DFT results

At the r2SCAN+rVV10 level, Cs2KLuAs2 [Ibam] shows a Bader volume averaged over Cs sites of 42.7 Å^3, a Bader volume averaged over K sites of 21.7 Å^3, a Bader volume averaged over Lu sites of 17.9 Å^3 and a Bader volume averaged over As sites of 48.7 Å^3.

According to r2SCAN+rVV10, AmCsS2 [R-3m, #166] has an elastic stiffness constant C11 of 76.1 GPa, an elastic stiffness constant C12 of 20.3 GPa, an elastic stiffness constant C13 of 27.1 GPa, an elastic stiffness constant C33 of 78.9 GPa, an elastic stiffness constant C44 of 23.0 GPa and an elastic stiffness constant C14 of 9.6 GPa.

At the r2SCAN+rVV10 level, C13H18O2S5 [C2/c, #15] shows an electron density-of-states effective mass of 5.2 m_e, a 300 K effective density of conduction-band states NC of 3e+20 per cm³, a ΔE to next CB of 0.00 eV, a hole effective mass mh* of 6.3 m_e, an effective hole mass for density of states calculations of 5.5 m_e and a VB effective density of states at 300 K of 3.3e+20 per cm³.

At the r2SCAN shifted to the HSE06 gap level, As2K2O6Zr [P-3m1, #164] shows a direct absorption onset at α = 1 μm⁻¹ of 5.09 eV, a calculated absorption onset relative to the band gap of 0.37 eV, a direct absorption onset at α = 10 μm⁻¹ of 5.37 eV, an α_dir(589 nm) of 0.00 per μm and an ideal solar cell efficiency for a 0.5 μm thick absorber with direct absorption only of 0.0 %.

In the lab, La2TeO6 (P212121) shows an optical gap of 4.3 eV (roughly, at an unstated temperature, from a diffuse-reflectance Tauc plot, on a powder). According to HSE06, La2TeO6 (lanthanum orthotellurate) [P21/c, #14] has a calculated energy gap of 5.38 eV.

At the r2SCAN level, Al3Ca3Pd [C2/m, #12] shows a Bader volume averaged over Ca sites of 15.9 Å^3, a Bader volume averaged over Pd sites of 36.1 Å^3 and a Bader volume averaged over Al sites of 30.3 Å^3.

At the r2SCAN level, YNi3Ga2 [P6/mmm] shows an average volume per atom of 14.6 A^3/atom.

According to r2SCAN, ScRu2Al2 [P4/mbm] (remark: elastically unstable) has a density ρ of 6.60 g/cm³.